Benchmark for Fe3Al2Si3 (P-1)

Transverse speed of sound: calculated: r²SCAN 5 km/s | expt.: 4.53 km/s (polycrystal, 98% dense, ultrasonic sing-around)
Shear modulus: calculated: GGA-PBEsol 125 GPa; r²SCAN 132 GPa; r2SCAN+rVV10 135 GPa | expt.: 102 GPa (polycrystal, 98% dense, ultrasonic sound velocities)